Task: estimate the DFT (LDA) result for HfTiO4 [P21212] (compare: mixture).
Answer: DFT-LDA atomic volume 10.86 Å³ per atom and formation energy in the local density approximation -3.578 eV/atom
In experiments on HfTiO4 (orthorhombic alpha-PbO2 type, disordered, Pbcn), the formation enthalpy is -2034 kJ/mol, or -3.513 eV/atom (powder, 298 K, oxide-melt solution calorimetry with tabulated oxide enthalpies).